Computed values

* Hf-Ni-Bi compound HfNiBi (Pmma): r2SCAN meta-GGA volume per atom 22.4 A^3/atom
* LuCoAl (Pnma): r2SCAN meta-GGA volume per atom 16.6 A^3/atom
* K2HfZr3O9 (potassium hafnium zirconium oxide) (R3m): r2SCAN meta-GGA volume per atom 15.2 A^3/atom
* Cs2YSb2 (Immm): r2SCAN meta-GGA volume per atom 51.2 A^3/atom
* LuVGe (lutetium vanadium germanide) (I4/mmm): r2SCAN meta-GGA volume per atom 19.2 A^3/atom
* LiFeSi2O6 (P32): r²SCAN+U volume per atom 25.9 A^3/atom; vs experiment: LiFeSi2O6 (C2/c): volume 10.40 Å³/atom (diffraction)
* K4Sr3Bi3Se10 (potassium strontium bismuth selenide) (C2/m): r²SCAN+rVV10 volume per atom 30.4 A^3/atom
* Na2LiFeF6 (sodium lithium iron fluoride) (Fm-3m): r²SCAN+U volume per atom 11.6 A^3/atom
* B1 P2 Rb3 (C2/c): HSEsol volume per atom 31.4 A^3/atom; vs experiment: volume 32.33 Å³/atom (diffraction)
* L12 HfPt3 (Pm-3m): r2SCAN meta-GGA volume per atom 16.1 A^3/atom; vs experiment: HfPt3 (P63/mmc): volume 15.83 Å³/atom (diffraction)
* EuTa2W2C5 (europium tantalum tungsten carbide) (R-3m): r2SCAN meta-GGA volume per atom 11.6 A^3/atom
* CrUS3 (chromium uranium sulfide) (Pnma): r2SCAN meta-GGA volume per atom 19.8 A^3/atom; vs experiment: volume 19.32 Å³/atom (diffraction)